We ran r²SCAN+rVV10 with HSE06 band edges on ML WSSe (Se side down) contacted by Mg(0001) (remark: this method failed a lab check: a barrier's change between two contacts, against spectra) and found that its electron barrier is 0.642 eV and its hole barrier is 1.29 eV.
We ran r²SCAN+rVV10 on Ni(111) on hexagonal GaN(0001)A and found that its shortest distance across is 1.75 Å and its interface dipole is -0.809 eV.
When the KCl(110)/LaGaO3(001) heterointerface is calculated with r²SCAN+rVV10 with HSE06 band edges, the valence offset (film less substrate) is -0.836 eV and the conduction offset (film less substrate) is 0.254 eV.
We ran r²SCAN+rVV10 on ZnCl2(010) on KCl(100) and found that its work of separation is 0.405 J/m², its shortest distance across is 2.40 Å and its interface dipole is 2.71 eV.
We ran r2SCAN on epsilon-NbN [P63/mmc] and found that its volume is 10.8 Å³/atom. In experiments on NbN (Fm-3m), the volume is 10.57 Å³/atom (diffraction).
We ran r²SCAN+rVV10 with HSE06 band edges on the PbI2(0001) [4H polytype]/WS2(0001) heterointerface and found that its valence offset (film less substrate) is -1.08 eV and its conduction offset (film less substrate) is -0.387 eV.
When Be2Fe6H [Fm-3m] is calculated with r2SCAN, the largest atomic moment is 2.35 μB, the magnetisation is 1.93 T, the size of the spin polarisation at Fermi level is 56 % and the lead of parallel spins over the best other order is 157 meV per magnetic atom.
When PtSb(10-10) on MgO2H2(0001) is calculated with r²SCAN+rVV10 (remark: this method failed a lab check: work of separation), the work of separation is 0.290 J/m².
When Mg(10-11) on YGe3(021), fit 2 is calculated with r²SCAN+rVV10, the work of separation is 1.53 J/m², the shortest distance across is 2.58 Å and the contact potential is -0.679 eV.
We ran r²SCAN+rVV10 on NaF(100) on Sc2O3(100), fit 2 and found that its work of separation is 0.927 J/m², its shortest distance across is 2.06 Å and its interface dipole is -0.959 eV.
We ran r²SCAN+rVV10 with HSE06 band edges on ZnO(11-20) contacted by Sc5Si3(10-10) (remark: this method failed a lab check: a barrier's change between two metals on one substrate) and found that its electron barrier is -0.0617 eV and its hole barrier is 2.58 eV.
When the Sr2In2O5(100)/PbZrO3(001) heterointerface is calculated with r²SCAN+rVV10 with HSE06 band edges, the valence offset (film less substrate) is 2.42 eV and the conduction offset (film less substrate) is 1.18 eV.
When the GaP(110)/Nb2O5(100) heterointerface is calculated with r²SCAN+rVV10 with HSE06 band edges, the valence offset (film less substrate) is 2.58 eV and the conduction offset (film less substrate) is 0.684 eV.
When MgAl2Te2O10 [P42/mnm] is calculated with r2SCAN, the shear modulus is 129 GPa and the Young's modulus is 319 GPa.
We ran r²SCAN+rVV10 with HSE06 band edges on NaBr(100) contacted by Pt6Si5(001) (remark: this method failed a lab check: a barrier's change between two metals on one substrate) and found that its electron barrier is 2.35 eV and its hole barrier is 2.98 eV.
When Cu3Al(001) on MgCl2(0001) is calculated with r²SCAN+rVV10, the shortest distance across is 3.04 Å and the interface dipole is 0.586 eV.
When Cmcm Nb2B3(010) on R-3c Ga2O3(01-12) is calculated with r²SCAN+rVV10 with HSE06 band edges (remark: this method failed a lab check: a barrier's change between two metals on one substrate), the electron barrier is 0.804 eV and the hole barrier is 3.83 eV.
When the LaOBr(001)/Pb2ZrTiO6(110) [perovskite (100)] heterointerface is calculated with r²SCAN+rVV10 with HSE06 band edges, the valence offset (film less substrate) is -2.53 eV.
When η-Hf3N2 [R-3m] is calculated with r²SCAN+rVV10, the formation energy is -1.68 eV/atom.
When AgAlTe2(110) contacted by Co2Si(001) is calculated with r²SCAN+rVV10 with HSE06 band edges (remark: this method failed a lab check: a barrier's change between two metals on one substrate), the electron barrier is 0.992 eV and the hole barrier is 0.970 eV.
We ran HSE06 on PbGe7O16 [Cmmm] and found that its calculated band gap with spin-orbit coupling is 2.76 eV.
When coesite (SiO2) is calculated with r2SCAN, the formation energy is -3.01 eV/atom. As measured, SiO2 (C2/c) has a formation enthalpy of -907.7 kJ/mol, or -3.136 eV/atom (298.15 K, lead borate solution calorimetry against quartz).
When Fm-3m Al(110) on P63mc BeO(10-10) is calculated with r²SCAN+rVV10 with HSE06 band edges (remark: this method failed a lab check: a barrier's change between two metals on one substrate), the electron barrier is 4.36 eV and the hole barrier is 5.24 eV.
We ran r²SCAN+rVV10 on Au(100) on Pt2Ge3(100) and found that its shortest distance across is 2.52 Å and its contact potential is 0.405 eV.